Simulation summary

- WReSe4 in P-6m2: PBE+D3(BJ) mass density 9.659 g cm⁻³, mean nearest-neighbour distance 2.530 Å, a-axis length 3.279 Å, ⟨d⟩ from the W site to its 6 NNs 2.538 Å
- InGa2BAs4 in P3m1: GFN1-xTB (tight binding) polycrystalline shear modulus in the Voigt-Reuss-Hill approximation 26.45 GPa, E_VRH 70.80 GPa, c11 101.5 GPa, c12 58.18 GPa, c13 45.12 GPa, c33 165.3 GPa
- BeSnAs2 in R3m: revTPSS calculated energy band gap 0.18 eV
- LuTaO4 in P-4m2, external pressure of 15 GPa: PET-OMAD-S+D3(BJ) (machine-learned potential) (remark: doubtful; without LO-TO splitting) highest-frequency Γ mode without LO–TO splitting 732 1/cm
- CsCl-type NbRu: GGA-PBE average volume per atom 16.1 Å³ per atom [experiment: volume 16.14 Å³/atom (diffraction)]
- Ba4SrO5 in I4/mmm: GGA-PBEsol calculated minimum direct band gap 2.150 eV
- CoNiSi4 in R-3m, (0001) in-plane biaxial strain of +2%: r²SCAN strain component in the direction normal to (0001) -1.157 %
- Al3GaP4 in P-43m: PET-OMat-S (machine-learned potential) average volume per atom 20.9 Å³ per atom
- Hf2Si in R-3m: DFT-LDA average volume per atom 19.8 Å³ per atom
- CoFe3B2 in Fmm2: optB86b-vdW (remark: doubtful: it includes the strain energy of another functional's geometry) heat of formation -0.32 eV atom⁻¹
- Mo4S5Se3 in P3m1, (0001) in-plane biaxial strain of +1.2%: PBE+D3(BJ) strain component in the direction normal to (0001) -0.428 %
- rocksalt PbS, +1.2% [001]/[110] shear strain: GGA-PBE softest optical mode frequency at q = 0 (negative if unstable) 35.44 1/cm
- ZrH2 in I4/mmm, in the TiH2 lattice: GGA-PBE mean nearest-neighbour distance 1.915 Å, ⟨d⟩ from the Zr site to its 8 NNs 1.915 Å
- Li2TaNbO6 in R-3, uniaxial [0001] strain of +1.6%: DFT-LDA calculated minimum direct band gap 3.057 eV
- sodalite-type Ca4Al6O13, (001) in-plane biaxial strain of -3%: PET-MAD-S 1.6 (machine-learned potential) average volume per atom 14.4 Å³ per atom [experiment: unstrained Ca4Al6O13 (I-43m): volume 15.12 Å³/atom (diffraction)]
- GaAl3N4 in P-43m: PBEsol0 calculated energy band gap 5.30 eV [experiment: GaAl3N4 (alloy, P63mc): band gap 5.2 eV (film, doped, 295 K, photoluminescence)]
- HgSiNP in P3m1, -1.5% uniaxial strain along [11-20]: GGA-PBE average lateral strain 0.354 %
- tetragonal perovskite SrRuO3 in I4/mcm, uniaxial [110] strain of +1.2%: DFT-LDA a-axis length 5.492 Å, lattice parameter c 7.697 Å, mass density 6.771 g cm⁻³, mean nearest-neighbour distance 2.057 Å, shortest bond length from O to its first coordination sphere 1.924 Å, maximum distance from O to its first-shell neighbors 1.985 Å [experiment: unstrained SrRuO3 (orthorhombic, Pnma): density 6.484 g/cm³]
- Cs2LiInBr6 in Fm-3m, at 1.5 GPa: GGA-PBEsol calculated energy band gap 1.68 eV
- AgBiO2 in C2/m, +1.2% uniaxial strain along [001]: PET-OMat-S (machine-learned potential) average volume per atom 19.1 Å³ per atom
- nitratine (NaNO3) in R-3c, (0001) in-plane biaxial strain of -2.4%: GGA-PBEsol a-axis length 4.990 Å, lattice parameter c 16.95 Å, mass density 2.317 g cm⁻³, mean nearest-neighbour distance 1.481 Å, shortest bond length from O to its first coordination sphere 1.260 Å, maximum distance from O to its first-shell neighbors 1.260 Å [experiment: unstrained NaNO3 (calcite type, R-3c): a = 5.07, c = 16.82 Å (298 K); unstrained NaNO3 (soda-niter, R-3c): density 2.25 g/cm³]
- Cd2ZnS3 in Imm2, at 1.5 GPa: r²SCAN+D4 calculated minimum direct band gap 1.855 eV
- antifluorite Na2Se: PW91 bulk modulus K 24 GPa
- TaNb2VO10 in Pm, -1% uniaxial strain along [010]: r²SCAN maximum distance from V to its first-shell neighbors 2.032 Å, average lateral strain 0.308 %
- β-FeB in Pnma: GGA-PBEsol average DOS within approximately ±0.2 eV of the Fermi level 0.810 states/eV per atom, degree of spin polarisation around EF -72.82 %, largest on-site spin moment 1.225 Bohr magnetons [experiment: ordered moment 1.1 μB (for Fe, 4 K, magnetisation)]
- GaAs in P63/mmc: GGA-PBEsol average DOS within approximately ±0.2 eV of the Fermi level 0.416 states/eV per atom, mean Fermi velocity ⟨vF⟩ 8.950 10⁵ m/s
- Sc5InN6 in P2/m: GGA-PBE (remark: without LO-TO splitting) highest-frequency Γ mode without LO–TO splitting 623 1/cm
- RuCoNi2Si8 in Cm: SevenNet-0 (machine-learned potential) heat of formation -0.42 eV atom⁻¹
- Si2CGe in P-4m2, (001) in-plane biaxial strain of +2%: PET-OMAD-S (machine-learned potential) average volume per atom 15.3 Å³ per atom
- Mg2SSe in R3m: GGA-PBEsol average volume per atom 24.3 Å³ per atom
- InBi3Te3 in R3m, (0001) in-plane biaxial strain of +3%: optB88-vdW (remark: doubtful: the average over energy may be far from the value at the Fermi level itself, and can even change the other way) average DOS within approximately ±0.2 eV of the Fermi level 0.336 states/eV per atom
- Ta3NbN4O4 in Cm, +3% biaxial (001) strain at constant perpendicular cell length: GGA-PBEsol elastic strain energy 37.47 meV per atom, average in-plane stress (tensile positive) 14.13 GPa